Within DFT (LDA), a Pb substitutional on Cu (site 1 of 2) in luzonite Cu$_{3}$AsS$_{4}$ (site fraction 1/15) is found to have a density of states within about 0.4 eV of the Fermi level of 0.274 states/eV per atom.
Within DFT (PBEsol), a neutral C vacancy (site 3 of 6) in TiTaNbC3 in P3m1 (48-atom cell) is found to have a density of states within about 0.4 eV of the Fermi level of 0.326 states/eV per atom.
Within DFT (r2SCAN), Fe$_{8}$Ni (110) in I4/mmm, No. 139 (d$_{slab}$ = 11.9 Å) is found to have a mean distance to the nearest neighbour of 2.456 Å, a distance between the film's outermost nuclei of 10.05 Å and a shortest distance between two atoms of 2.449 Å.
Ag$_{3}$Zn$_{3}$In (0001) in P6$_{3}$/m, No. 176 (d$_{slab}$ = 9.3 Å) was studied in MACE-MPA-0 (machine-learned potential), where its surface energy equals 0.60 J/m².
Within LAK, Sr substituting for Ca in CaWO4 in I41/a (25% Sr) is found to have a calculated widest gap near the Fermi level of 4.646 eV and a calculated gap between filled and empty levels of 4.646 eV.
Within DFT (r2SCAN), a Ca substitutional on Ba in Ba$_{2}$SrMgO in P4/mmm, No. 123 (site fraction 1/12) is found to have a density of states within about 0.4 eV of the Fermi level of 0.728 states/eV per atom.
The (010) surface of BaSr4O5 in C2/m (5.5 Å film) was studied in DFT (r2SCAN), where its ionization potential equals 2.86 eV.
Within DFT (r2SCAN), a Ni substitutional on Ag (8-fold site) in Mg$_{5}$Ag$_{4}$Cu in P4/mmm, No. 123 (site fraction 1/16) (remark: doubtful) is found to have a substitution energy of 0.45 eV.
FeAl in Pm-3m was studied in TM, where its density of states within about 0.4 eV of the Fermi level equals 1.121 states/eV per atom, its spin polarisation near the Fermi level equals -69.40 % and its largest spin moment on one atom equals 0.728 μB. When it is measured, the ordered moment is 0 μB (for Fe).
Within r²SCAN+D3(BJ), Mg$_{3}$CuAl$_{3}$Ge$_{2}$ (10$\bar{1}$0) in P$\bar{6}$2m, No. 189 (d$_{slab}$ = 17.4 Å) is found to have a work function of 3.91 eV.
Cs$_{4}$RhO$_{4}$ in C2/m, No. 12 was studied in HLE17, where its largest spin moment on one atom equals 1.571 μB.
The (11-20) surface of Mg2Cd3S5 in R-3m (7.5 Å film) was studied in DFT (LDA), where its electron affinity equals 4.84 eV.
A neutral Se-on-S antisite defect (site 1 of 6) in Cd$_{4}$Hg$_{3}$S$_{6}$Se in R3m, No. 160 (supercell of 42 atoms) was studied in PBE0 (remark: doubtful), where its calculated widest gap near the Fermi level equals 1.299 eV.
A neutral Se vacancy (site 2 of 3) in wurtz-stannite AgCd2GaSe4 in Pmn21 (32-atom cell) was studied in DD-PBE0, where its calculated widest gap near the Fermi level equals 1.460 eV and its calculated gap between filled and empty levels equals 1.460 eV. Experiment gives undoped AgCd2GaSe4 (Pmn21) a band gap of 1.7 eV (293 K, optical absorption edge).
FePd$_{2}$Ni$_{5}$ in I4/mmm, No. 139 was studied in DFT (PBEsol), where its density of states within about 0.2 eV of the Fermi level equals 0.924 states/eV per atom, its spin polarisation near the Fermi level equals -58.99 %, its shear modulus (Hill average) equals 94.39 GPa, its Young's modulus (Hill average) equals 247.3 GPa, its elastic constant C11 equals 306.4 GPa and its elastic constant C12 equals 170.2 GPa.
NaMnSi$_{2}$O$_{6}$ clinopyroxene (110) (d$_{slab}$ = 12.6 Å) was studied in MACE-MPA-0 (machine-learned potential), where its surface energy equals 0.60 J/m².
Within MS0, Mn$_{3}$C$_{2}$ in R$\bar{3}$c, No. 167 is found to have a net magnetic moment of 1.35 μB per atom.
A Te substitutional on Ca in α-calcium fluoride (site fraction 1/8) was studied in hybrid DFT (HSE06), where its calculated widest gap near the Fermi level equals 3.147 eV, its calculated gap between filled and empty levels equals 2.619 eV, its net spin moment of the cell equals 2 μB and its largest spin moment on one atom equals 0.642 μB. In experiments on undoped CaF2 (Fm-3m), the band gap is 12.5 eV.
Ti3Co3Pt2Al2 in C2/m was studied in GAM (remark: doubtful: it includes the strain energy of another functional's geometry), where its formation energy equals -0.49 eV per atom.
Within DFT (r2SCAN), a Pt substitutional on Ni in YRh$_{2}$NiSi$_{2}$ in Imma, No. 74 (site fraction 1/6) is found to have a substitution energy of -0.48 eV.
HfTiNiSi$_{2}$ (100) in I$\bar{4}$m2, No. 119 (d$_{slab}$ = 9.5 Å) was studied in GAM, where its work function equals 3.90 eV.
Sr2PdAuZn2 in Pmc21 was studied in SOGGA, where its formation energy equals -0.48 eV per atom.
Within HISS, the (100) surface of D022 MoNi3 in I4/mmm (3.5 Å film) (remark: doubtful: it includes the strain energy of another functional's geometry) is found to have a surface energy of 2.83 J/m².
BaZn in P6$_{3}$/mmc, No. 194 was studied in HISS, where its density of states within about 0.2 eV of the Fermi level equals 0.653 states/eV per atom.